crystal & case & functional & calculated band gap [eV] & observed \\
\hline
orthorhombic ruthenium diboride & biaxially strained by +2.4% in the (001) plane & r2SCAN+rVV10 & 0.00 & unstrained RuB2 (Pmmn): band gap 0 eV (a metal, no gap) \\